Calculated properties

Within DFT-HSE06, Hf4GaS8 (F-43m, no. 216) is found to have a mean atomic volume of 21.8 A^3/atom. Within DFT-r2SCAN, Ti2MnFe (Pm-3m, no. 221) (remark: doubtful) is found to have a ΔH_f of -0.18 eV atom⁻¹. Within MACE-MPA-0 (machine-learned potential), TaSn (F-43m, no. 216) is found to have a ΔH_f of 1.56 eV atom⁻¹. La5Nb2O12 (C2/m) was studied in MACE-MPA-0 (machine-learned potential), where its ΔH_f equals -3.41 eV atom⁻¹. Within PET-OMat-S (machine-learned potential), WV2O6 (P4_2/mnm, no. 136) (uniaxially strained by -1.5% along [100]) is found to have a mean atomic volume of 11.2 A^3/atom. In the lab, unstrained WV2O6 (P42/mnm) shows a volume of 10.55 Å³/atom (diffraction). V2Cr3Ru (R-3m) (on the lattice of Ta2Cr3Ru) was studied in DFT-r2SCAN, where its average nearest-neighbor distance equals 2.572 Å and its average distance from the V site to its 16 nearest neighbors equals 2.918 Å. Within PBEsol+DMFT, sudburyite (PdSb) (P63/mmc) is found to have a max. long-lived d moment (PM state) of 0.026 Bohr magnetons, a largest instantaneous d-shell moment m_inst of 0.727 Bohr magnetons and a quasi-particle mass in units of the bare band mass of 1.016. AgCrTe2 (R-3m, no. 166) was studied in DFT-PBEsol, where its calculated energy band gap equals 0.00 eV.